Computed values

Mo5Ti3 (C2/m) / r2SCAN+D3(BJ)-ATM / volume: 15.6 Å³ per atom
FeHf6Ni (I4/mmm) / PBEsol / volume: 18.2 Å³ per atom
SmScO3 (Pnma) / PET-OMat-S (machine-learned potential) / volume: 13.0 Å³ per atom [measured: volume = 12.70 Å³/atom (diffraction)]
Zr4AuAg (P4/mmm) / EAM (force field) (remark: doubtful: it relaxed to a cell whose proportions differ from the given one's by over 8%) / volume: 21.8 Å³ per atom
PtScZn (P-62m) / BEEF-vdW / volume: 17.9 Å³ per atom
CoFeHfSi2 (I-4m2) / r2SCAN / volume: 13.2 Å³ per atom
FePt5Zn4 (P4/mmm) / PBEsol / volume: 13.9 Å³ per atom
Al5CoCu2NiRu (Amm2) / PBEsol / volume: 12.4 Å³ per atom
P5Ti4 (I4/m) / PBEsol / volume: 16.0 Å³ per atom
C4CrNb3 (Pm-3m) / MACE-MPA-0 (machine-learned potential) / volume: 10.9 Å³ per atom
Hf3Se8Ta (P2/m) / rev-vdW-DF2 / volume: 24.1 Å³ per atom
ordered Zr0.25Ti0.75Se3 (Cm) / HSE06+D3 / volume: 22.3 Å³ per atom
Cs2Hg2KRbTe2 (P4_222) / HSE06 / volume: 43.1 Å³ per atom
Mg2CdSe2Te (Cmc21) / PBEsol / volume: 28.8 Å³ per atom
Ca4HfO8Pt (P2/m) / MACE-MPA-0 (machine-learned potential) / volume: 13.1 Å³ per atom
BaLi2Mg2Si2 (R-3m) / SevenNet-0 (machine-learned potential) / volume: 22.5 Å³ per atom [measured: volume = 22.52 Å³/atom (293 K, diffraction)]
Pd2Ni2AgIn5 (P3m1) / MACE-MPA-0 (machine-learned potential) / volume: 19.2 Å³ per atom
SnZr2 (P6_3/mmc) / r2SCAN+D3(BJ)-ATM / volume: 21.8 Å³ per atom
GeO8SiSnZr (I-4m2) / rigid-ion Morse (force field) / volume: 11.4 Å³ per atom
Ti2Ta3NbMn6 (I4mm) / PBEsol / volume: 13.5 Å³ per atom
U3O8 (P-31m) / PBEsol / volume: 13.3 Å³ per atom [measured: volume = 15.12 Å³/atom (diffraction)]
BeS2Zn (Cm) / PBEsol / volume: 16.7 Å³ per atom
ZrO2 (Pbcn) / rigid-ion Morse (force field) / volume: 12.6 Å³ per atom [measured: ZrO2 (P21/c): volume = 11.88 Å³/atom (diffraction)]
SiSrZn (P6_3/mmc) / r2SCAN+D3(BJ) / volume: 23.4 Å³ per atom
SbTi5 (Cmmm) / PET-OMat-S (machine-learned potential) / volume: 17.8 Å³ per atom
Ti2Ag3 (I4/mmm) / HSE06 / volume: 17.4 Å³ per atom
KMgSbBr6 (P312) / PBEsol / volume: 34.3 Å³ per atom
Al2InP3 (C2/m) / GFN1-xTB (tight binding) / volume: 23.8 Å³ per atom
Mo3S2Se3Te (Cm) / rVV10 / volume: 21.2 Å³ per atom
HfO5Y2 (Cmcm) / PBEsol / volume: 15.2 Å³ per atom
Mg3ZnHgSTe4 (Cm) / r2SCAN / volume: 30.9 Å³ per atom
CuGa2IS3 (P1) / PET-OMAD-S (machine-learned potential) / volume: 21.8 Å³ per atom